| crystal | space group | case | theory | remark | result | experiment |
|---|---|---|---|---|---|---|
| Si-polar (111) surface of zinc-blende SiC with CN at two-thirds of the sites and bromine at the rest | - | - | VASP (PBE) | counted from the hydrogen-terminated face | change in surface stress (Δf) -4.38 N/m | - |
| Ni3TbB2 | P6/mmm | - | DFT (r2SCAN) | - | volume per atom 11 A^3/atom | - |
| AlMgH5 | C222_1 | - | DFT (r2SCAN) | - | volume per atom 9 A^3/atom | - |
| Pd8P | Cmmm | - | DFT (r2SCAN) | - | volume per atom 15 A^3/atom | - |
| dilute solid solution of tantalum in copper held at 250 °C and +0.5 GPa | - | - | Our DFT code (LDA) | positive pressure is hydrostatic tension | solute-vacancy binding energy E_b 0.150 eV; exchange barrier 0.644 eV; solute relaxation volume (ΔV_rel) 8.17 Å3; log₁₀[D_solute/(cm² s⁻¹)] -21.04 | - |
| GdI2 | P2/c | - | r2SCAN+rVV10 | - | magnetic moment per atom 0.0 μ_B/atom | GdI2 (P63/mmc): saturation moment per atom = 2.44 μB (bulk) |
| 4H-SiC, doped with 10^20.7 cm⁻³ Al, grown at 2200 °C with anion share 1 and 10^−1 bar of hydrogen | - | - | Our DFT code (r2SCAN) | hydrogen from H2 or its compound with the anion, whichever gives it the lower chemical potential | log10 p (cm^-3) 20.70; E_A − E_V 0.160 eV; dopant chemical potential relative to saturation 0.0489 eV | - |
| BiSCl | P-3m1 | - | r2SCAN+rVV10 | - | calculated E_g (freestanding monolayer) 2.16 eV | - |
| NbFeMn2O6 | R3 | neutral oxygen-site vacancy (V_O), O-rich | r2SCAN+U | - | formation energy 4.2 eV | - |
| Cd3Tl2Br8 | R-3m | - | hybrid DFT (HSE06) | - | calculated direct band gap 4.01 eV | - |
| Ba3Nb8O13 | Cmmm | (021) surface | r2SCAN+rVV10 | - | specific surface energy 1.7 J m⁻² | - |
| H\|Si2\|H at +0.7% strain with 18.5×10¹² electrons per cm² | - | - | DFT (r2SCAN) | - | electric-field-induced band gap shift -6 meV; gate bias (V_G) 2.51 V; capacitive effective thickness 1.66 nm | - |
| B2 TlMg | Pm-3m | (110) facet | learned potential, on a structure that it relaxed and DFT didn't | - | MLIP adsorption energy of Cl (MLIP-relaxed structure, no DFT relaxation) -1.70 eV; CO adsorption energy E_ads by machine-learned force field (MLFF-optimised geometry, not re-optimised with DFT) -0.18 eV; MLIP-predicted ΔE_Cl* − ΔE_CO* on a structure relaxed with the MLIP only -1.52 eV | - |
| AgSrAs | P6_3/mmc | - | r2SCAN+rVV10 | - | volume per atom 24 A^3/atom | volume = 24.55 Å³/atom (diffraction) |
| Ru3ThSi2 | P6/mmm | - | r2SCAN+rVV10 | - | calculated bandgap energy 0.0 eV | - |
| Si–CH2–Si dimer with HO on the left and NH2 on the right at +1% applied strain | - | - | Quantum ESPRESSO (PBE, equivalent core) | - | N 1s XPS peak shift 0.41 eV; Si 2p CLS (right atom) 1.04 eV | - |
| zinc-blende InP | F-43m | (110) surface | r2SCAN+rVV10 | - | specific surface energy 0.8 J m⁻² | surface energy = 0.86 J/m² (single crystal, (110) face, indentation bend fracture) |
| half-Heusler RhHfSb | - | - | r2SCAN+D4 | - | volume per atom 20 A^3/atom | - |
| WSe2:Ta (N_Ta = 10^20.7 cm⁻³, T_growth = 650 °C, anion share = 0.6) | - | - | VASP (PBEsol with hybrid band edges) | an upper limit | log10 of the compensating charge concentration in cm⁻³ 12 | - |
| BiHf2 | I4/mmm | - | r2SCAN+rVV10 | - | volume per atom 23 A^3/atom | - |
| CrVSe2Cl2 | Pmm2 | - | r2SCAN+rVV10 | - | E_exf 16.8 meV/Å² | - |
| Lu2Cu5Zn2S8 | Pm | - | DFT-PBEsol | - | crystallographic density D_x 5.74 g/cc; electronic DOS g(E_F) 0.15 per eV per atom | - |
| ErTmIr2 | Fm-3m | - | DFT (r2SCAN) | 4f moments left out; the magnetic order is undecided | maximum local moment m_max 0.19 Bohr magnetons; saturation magnetization 0.00 T; absolute spin polarisation at the Fermi level 0.0 %; FM stabilisation energy against the most favourable competing order -3.5 meV per magnetic atom | - |
| Ba2Si | Pnma | - | DFT-PBE | - | E_f -0.3 eV/atom | formation enthalpy = -107 kJ/mol, or -0.371 eV/atom (powder, Knudsen effusion vapour pressures) |